Crystal & Space group & System & lab value & Theory & Remark & Result \\
\hline
tetragonal lanthanum niobate & - & - & LaNbO4 (C2/c): volume = 13.85 Å³/atom (diffraction) & DFT (PBE) & - & V/N 14 A^3/atom \\
CeNi$_{2}$Ge$_{2}$ & #139 & Ga-for-Ge substitution (Ga$_\text{Ge}$), 25% Ga-doped & - & RPBE & - & density of states within about 0.4 eV of the Fermi energy 1.952 states/eV per atom \\
Tl$_{2}$SrPbI$_{6}$ & #12 & - & - & r2SCAN meta-GGA & doubtful & orientationally averaged effective hole mass (harmonic average) 1.392 m_e \\
W2B & I4/mcm & (101) surface, 9.1 Å film & - & DFT (PBEsol) & - & work function φ 4.5 eV \\
Fe$_{3}$NiB$_{2}$ (110) surface & #42 & slab thickness = 7.0 Å & - & DFT-LDA & - & computed energy gap 0.0 eV \\
YSc$_{2}$InN$_{4}$ (100) surface & #119 & slab thickness = 11.5 Å & - & DFT-LDA & doubtful: it includes the strain energy of another functional's geometry & surface energy γ 1.3 J/m² \\
CdZn$_{5}$O$_{6}$ & #156 & Cl-for-O substitution (Cl$_\text{O}$) (site 4 of 6), 1 out of 18 & - & DFT (PBE) & - & lattice constant a 3.366 Å; unit-cell edge length c 16.65 Å; average distance from the impurity site to the 4 nearest atoms 2.464 Å; atomic volume change ΔΩ/Ω$_{0}$ 3.893 % \\
Ca2ZnN2 & I4/mmm & (100) surface, 8.9 Å film & - & DFT (PBEsol) & - & work function φ 3.3 eV \\
PtGe2 & Pnnm & (010) surface, 12.6 Å film & - & DFT (PBE) & - & average nearest-neighbor distance 2.511 Å; film thickness (nucleus to nucleus) 10.82 Å; shortest interatomic distance d$_{min}$ 2.474 Å \\
B$_{4}$AlNSb$_{4}$ & #8 & neutral Sb vacancy (V$_\text{Sb}$) (site 4 of 4), 30-site supercell, all Δμ = 0 relative to the elemental phases & - & revTPSS & doubtful: it includes the strain energy of another functional's geometry & E$_{f}$ 4.5 eV \\
B$_{3}$N$_{2}$P & #156 & neutral B vacancy (V$_\text{B}$) (next to 3 N), 24-site supercell, all Δμ = 0 relative to the elemental phases & - & r2SCAN+rVV10 & doubtful: it includes the strain energy of another functional's geometry & E$_{f}$ 3.3 eV \\
Ru3Co & Imm2 & (100) surface, 5.3 Å film & - & DFT (PBEsol) & - & work function φ 4.6 eV \\
tellurium (111) surface & #221 & slab thickness = 3.6 Å & Te (P3121): work function = 5 eV (photoelectric) & DFT (PBEsol) & - & work function φ 4.1 eV \\
tantalum pentoxide (010) surface & #65 & slab thickness = 6.6 Å & - & LAK & - & E$_{vac}$ − E$_{VBM}$ 5.9 eV \\
Ge2STe & Cm & (010) surface, 6.0 Å film & - & revPBE & doubtful: it includes the strain energy of another functional's geometry & surface energy γ 0.2 J/m² \\
LiAgO & #111 & Pd-for-Li substitution (Pd$_\text{Li}$), 1 out of 8 & - & optB86b-vdW & doubtful: the moment doesn't fit the electron count, so bands are partly filled on this k-mesh & total spin moment m$_{s}$ of the cell 0.501 Bohr magnetons; maximum local spin moment 0.213 Bohr magnetons \\